First-principles data

DFT-PBEsol gives ZrSi₄C₅ (space group #82) a calculated smallest direct gap of 1.932 eV.
DFT-PBEsol gives molybdenum mononitride (space group #194) (uniaxial strain ∥ [0001]: +2.4%) (remark: doubtful: the average over energy may be far from the value at the Fermi level itself, and can even change the other way) a density of states within about 0.2 eV of the Fermi level of 0.394 states/eV per atom.
DFT-PBE gives GaAl2Sb3 (space group Cm) (Cm order) a density of 4.486 g/cm³, a mean distance to the nearest neighbour of 2.694 Å, a lattice constant a of 7.625 Å, a lattice constant b of 13.21 Å, a lattice constant c of 7.625 Å and a β of the conventional cell of 109.5 °.
EAM (force field) gives AuAg3 (space group Pmmn) (-2.4% uniaxial strain along [010]) an energy relative to the unstrained cell of 4.265 meV/atom and a uniaxial stress, positive in tension of -3.397 GPa.
HSEsol predicts that bismuth tellurobromide (space group #186) has a calculated smallest direct gap of 1.649 eV. As measured, BiTeBr (P3m1) has a smallest direct gap of 0.5 eV (295 K, absorption edge).
MS2 gives FeCo2 (space group P-3m1) (remark: doubtful: it includes the strain energy of another functional's geometry) a formation energy of -0.06 eV/atom.
GW (G0W0 from LDA) predicts that stishovite (SiO2) (space group P42/mnm) (-2.4% uniaxial strain along [110]) has a calculated smallest direct gap of 8.235 eV. In the lab, unstrained SiO2 (P42/mnm) shows an optical gap of 8.75 eV (single crystal, 290 K, optical absorption threshold).
DFT-PBE predicts that Cs₂Zn₃N₂Se (space group #191) has a lattice constant a of 6.315 Å, a density of 3.859 g/cm³ and a mean distance to the nearest neighbour of 2.481 Å.
PBEsol+D3(BJ) gives a 2D form of tin disulfide a hole mass (harmonic mean over directions) of 0.431 m_e.
DFT (r2SCAN) predicts that BaAl₂HfO₆ (space group #155) has a density of 7.153 g/cm³, a mean distance to the nearest neighbour of 1.993 Å, a lattice constant a of 5.339 Å, a lattice constant c of 13.14 Å and a mean distance from the Hf site to its 3 nearest neighbours of 2.053 Å.
HSE06@PBE gives SnSiO₄ (space group #5) (+3% isotropic strain within the (010) plane) a calculated smallest direct gap of 4.966 eV.
DFT (LDA) predicts that ZrMoSiGe (space group Pmmm) (at 3 GPa) has a density of states within about 0.2 eV of the Fermi level of 0.565 states/eV per atom and a mean Fermi velocity of 5.405 10⁵ m/s.
rSCAN gives B₆N₅P (space group #155) an electron effective mass of 0.69 m_e.
PBE+D3(BJ) gives In₄Se₃S (space group #160) (at 1 GPa) a lattice constant a of 3.994 Å, a lattice constant c of 48.04 Å, a density of 5.467 g/cm³, a mean distance to the nearest neighbour of 2.622 Å, a shortest distance from In to its first shell of neighbours of 2.556 Å and a longest distance from In to its first shell of neighbours of 2.781 Å.
DFT-PBEsol gives TaNbAs₂ (space group #44) (+1.6% isotropic strain within the (100) plane) an energy relative to the unstrained cell of 6.792 meV/atom and a mean in-plane stress, positive in tension of 4.186 GPa.
SevenNet-l3i5 (machine-learned potential) predicts that CaMnF₄ (space group #140) (+1.2% isotropic strain within the (001) plane) (remark: without LO-TO splitting) has a highest zone-center phonon of 411 cm-1.
DFT (r2SCAN) predicts that K3Cu2NiF9 (space group P4/mmm) has a magnetic moment of 0.14 μB/atom.
r2SCAN+D3(BJ)-ATM predicts that KLaHf₂O₆ (space group #123) (at 3 GPa) (remark: without LO-TO splitting) has a highest zone-center phonon of 809 cm-1.
DFT (r2SCAN) gives MgCd3O4 (space group P3m1) a volume of 15.2 Å³/atom.
DFT-PBE predicts that IGZO (space group #160) (remark: without LO-TO splitting) has a highest zone-center phonon of 601 cm-1.
PET-OMat-S (machine-learned potential) predicts that B₂SbAs (space group #115) has a formation energy of 0.25 eV/atom.
DFT-PBE gives Mg₄ZnSe₅ (space group #12) a calculated smallest direct gap of 1.211 eV.
AM05 predicts that VWMo₂Si₈ (space group #119) has a volume of 13.0 Å³/atom.
SevenNet-0 (machine-learned potential) gives GaAl₃S₆ (space group #8) a volume of 19.2 Å³/atom.